Compound & Symmetry & System & Method & Remark & Result & experimental value \\
\hline
zinc metastannate & #12 & - & GLLB-SC & - & theoretical band gap 2.56 eV & ZnSnO3 (phase not stated): band gap 3.5 eV (1e+20 carriers per cm³) \\
Cs3Bi2Br9 & P-3m1 & - & HSE06@PBE & - & theoretical E_g^dir 3.133 eV & optical gap 2.58 eV (layered vacancy-ordered triple perovskite, powder, 300 K, diffuse reflectance) \\
delta′-niobium nitride & - & started as P63/mmc & DFT-PBEsol & - & density of states at the Fermi level 0.202 states/eV per atom; avg. Fermi velocity v_F 4.583 10⁵ m/s & - \\
tantalum disulfide & #166 & - & r²SCAN+rVV10 & - & density of electronic states g(E) within roughly 0.2 eV on either side of the Fermi level 0.456 states/eV per atom; avg. Fermi velocity v_F 5.673 10⁵ m/s & - \\
ordered PbS0.5Se0.5 & #31 & - & DFT (r2SCAN) & doubtful: it includes the strain energy of another functional's geometry & formation energy per atom -0.67 eV/atom & - \\
Ga2AlNAs2 & #119 & - & DFT (r2SCAN) & - & formation energy per atom -0.30 eV/atom & - \\
Na2NiO2F & P-3m1 & - & DFT (r2SCAN) & - & net magnetization 0.17 μ_B/atom & - \\
ordered Zn0.25Cd0.75S & #8 & P1 order with 46% unlike pairs & AM05 & - & average volume per atom 23.7 Å³ per atom & - \\
BaSrF2Cl2 & #74 & +0.5% uniaxial strain along [010] & DFT-PBE & - & distance from barium to the furthest atom in its first coordination sphere 2.679 angstrom; avg. transverse strain ε_T -0.159 % & - \\
HfZr2TiO8 & #8 & - & DFT-PBE & - & theoretical band gap 2.84 eV & - \\
SbNbCl4I4 & Pmmm & - & HSEsol & - & theoretical band gap 0.00 eV & - \\
PbCaRu2O6 & I-42m & -1% uniaxial strain along [100] & DFT-PBE & - & density of electronic states g(E) within roughly 0.2 eV on either side of the Fermi level 0.541 states/eV per atom; degree of spin polarisation around E_F -40.61 %; largest local magnetic moment (spin contribution) 0.945 Bohr magnetons; energy difference ΔE with respect to the unstrained lattice 0.528 meV per atom; applied uniaxial stress (σ > 0 for tension) -1.468 GPa & - \\
cotunnite-type barium iodide & - & - & PBE+D3(BJ) & without LO-TO splitting & highest-frequency Γ mode without LO–TO splitting 109 cm^-1 & - \\
ordered Cd0.5Zn0.5S & #156 & +2% uniaxial strain along [0001] & DFT-PBEsol & - & average volume per atom 22.0 Å³ per atom & - \\
Ti2SiSn & Pmmm & on the lattice of Ti2SiGe & WC & doubtful & avg. Fermi velocity v_F 3.682 10⁵ m/s & - \\
cesium nickel chloride & #194 & - & DFT-PBEsol & - & average volume per atom 25.4 Å³ per atom & volume 25.93 Å³/atom (100 K, diffraction) \\
zirconium carbide & #187 & - & DFT-PBE & - & energy relative to the rock-salt phase 729.4 meV per atom & - \\
WC-type tantalum carbide & #187 & at 3 GPa & SevenNet-0 (machine-learned potential) & - & average volume per atom 11.5 Å³ per atom & TaC (Fm-3m) at ambient pressure: volume 11.04 Å³/atom (diffraction) \\
PbHgS2 & #160 & - & vdW-DF-cx & - & average volume per atom 30.5 Å³ per atom & - \\
A-type Y2O3 & P-3m1 & - & HSE06@PBE & - & theoretical band gap 5.96 eV & Y2O3 (Ia-3): band gap 5.6 eV (approximate value) \\
CuSbSe2O8 & #6 & - & DFT-PBEsol & doubtful: the gap is so narrow that the bands may be inverted & harmonic mean of the directional hole effective masses 0.942 m_0 & - \\
Ga3PAs2 & #119 & - & DFT-PBE & - & bulk modulus K 66 GPa & - \\
ordered AlAs0.75P0.25 & #215 & - & DFT-PBE & - & electron band mass 0.31 m_0 & - \\
cubic magnesium stannide & - & - & DFT (r2SCAN) & - & bulk modulus K 47 GPa & bulk modulus 41.3 GPa (single crystal, from measured single-crystal elastic constants) \\